Cr2AgSe4 (No. 227), parallel spin configuration by PBEsol → net magnetic moment 0.75 μB/atom
RbZnSeH (No. 166) by HSE06 → volume 23.6 Å³/atom
Cs2LiRuC6N6 (Fm-3m) by PBEsol+SOC → net magnetic moment 0.06 μB/atom
CuO (cupric oxide) (No. 160) by PBEsol → density of states within about 0.2 eV of the Fermi level 1.165 states/eV per atom
InBi (P4/nmm), +2.4% biaxial strain in the (110) plane by PET-MAD-S 1.6 (machine-learned potential) (remark: doubtful: it relaxed to a cell whose proportions differ from the given one's by over 8%) → volume 32.6 Å³/atom; vs experimental value: unstrained InBi (P4/nmm): volume 29.88 Å³/atom (diffraction)
argyrodite Li6PO5Br, (001)-plane biaxial strain: +0.5% by r2SCAN → mean electron effective mass 0.56 m_e
ordered In0.6Al0.4P (No. 160), (11-20)-plane biaxial strain: -2% by r2SCAN → hole mass (harmonic mean over directions) 0.293 m_e, energy relative to the unstrained cell 9.277 meV/atom, mean in-plane stress, positive in tension -3.168 GPa
C12H12Br2Cl2CuN2 (No. 2) by r2SCAN+D3(BJ) → volume 11.9 Å³/atom; vs experimental value: volume 12.40 Å³/atom (111 K, diffraction)
Re3Pt (No. 221) by PBEsol → density 21.56 g/cm³, mean distance to the nearest neighbour 2.738 Å, lattice constant a 3.872 Å, mean distance from the Re site to its 12 nearest neighbours 2.738 Å
ordered Rb0.5Li0.5HBrCl (No. 5), +1.2% [010] uniaxial strain by LDA → hole mass (harmonic mean over directions) 1.617 m_e
Sb4Te4Se3S (P1), -2% uniaxial strain along [010] by PBEsol → lattice constant a 7.258 Å, lattice constant b 7.437 Å, lattice constant c 7.786 Å, density 6.159 g/cm³, mean distance to the nearest neighbour 2.655 Å, shortest distance from Se to its first shell of neighbours 2.595 Å
Pb3ZnTe4 (No. 215) by PBE0 → calculated band gap 0.96 eV